Computed values

* KRhF6 in R-3, No. 148, biaxial ε∥ = -2%, (10-10) plane: PET-OMat-S (machine-learned potential) atomic volume 15.6 Å³/atom
* Ag2Zn2AlGaSe6 in P1, No. 1, under uniaxial strain of -4.5% in the [010] direction: HSE atomic volume 24.0 Å³/atom
* KNaAl2Ge2 in P4mm, No. 99, 2 GPa: PET-OMAD-S (machine-learned potential) atomic volume 21.9 Å³/atom
* NiPd7Al8 in Cm, No. 8: GGA-PBEsol atomic volume 14.8 Å³/atom
* Ga2Te2ClBr in P1, No. 1, ordered variant in P1: r2SCAN+D4 atomic volume 32.3 Å³/atom
* YScO3 in Pnma, No. 62, under uniaxial strain of +1% in the [100] direction: SevenNet-0+D3(BJ) (machine-learned potential) atomic volume 12.3 Å³/atom
* TiMnPtIn in F-43m, No. 216: r²SCAN (remark: doubtful) atomic volume 16.5 Å³/atom
* MgHgZn2TeSe3 in P1, No. 1: HSE atomic volume 26.8 Å³/atom
* ordered HgS0.5Se0.5 in P3m1, No. 156: PET-MAD-S 1.6 (machine-learned potential) atomic volume 28.0 Å³/atom
* PuSb in P4/mmm, No. 123: OFR2 atomic volume 25.8 Å³/atom [experiment: PuSb (Fm-3m): volume = 30.15 Å³/atom (diffraction)]
* Cu2ZnSnS4 in Ama2, No. 40: PET-MAD-S 1.6 (machine-learned potential) atomic volume 20.0 Å³/atom [experiment: Cu2ZnSnS4 (I-4): volume = 20.02 Å³/atom (293 K, diffraction)]
* Co2Al3 in P-3m1: MEAM (force field) atomic volume 13.6 Å³/atom
* K2TlBr3 in Immm, No. 71: vdW-DF2 atomic volume 38.7 Å³/atom
* Zn3PrBi2 in P-3m1: MACE-MPA-0 (machine-learned potential) atomic volume 24.3 Å³/atom
* PdAu in Pm-3m, No. 221: DFT-LDA atomic volume 15.4 Å³/atom
* Nb3B4 in Immm, +2.4% biaxial strain in the (010) plane: PET-MAD-S 1.6 (machine-learned potential) atomic volume 10.9 Å³/atom [experiment: unstrained Nb3B4 (Immm): volume = 10.97 Å³/atom (diffraction)]
* Ag5Tl3 in C2/m, No. 12: HISS (remark: doubtful: the cells may differ in a second way, such as a distortion that only some of them made, so their differences needn't come from the stated change) atomic volume 21.1 Å³/atom
* CS14 in R-3m, No. 166, 1 GPa: r2SCAN+D3(BJ)-ATM atomic volume 24.0 Å³/atom [experiment: CS14 (R-3m) at ambient pressure: volume = 25.30 Å³/atom (diffraction)]
* AuZrP2 in P4/nmm, No. 129: GGA-PBEsol atomic volume 16.6 Å³/atom
* CuAgSbO3 in Pc, No. 7: r²SCAN atomic volume 13.5 Å³/atom
* MgAl2N in P63/mmc, No. 194: r²SCAN atomic volume 13.2 Å³/atom
* CuCr2Se4 in Fd-3m, No. 227, under uniaxial strain of -0.75% in the [111] direction: GGA-PBEsol atomic volume 19.0 Å³/atom [experiment: unstrained CuCr2Se4 (Fd-3m): volume = 19.72 Å³/atom (293 K, diffraction)]
* CsCoC4O4 in I-4, No. 82, biaxial ε∥ = -1.5%, (001) plane: GGA-PBEsol atomic volume 18.5 Å³/atom
* YCoIn5 in P4/mmm, No. 123, under uniaxial strain of +0.8% in the [001] direction: DFT-LDA atomic volume 20.8 Å³/atom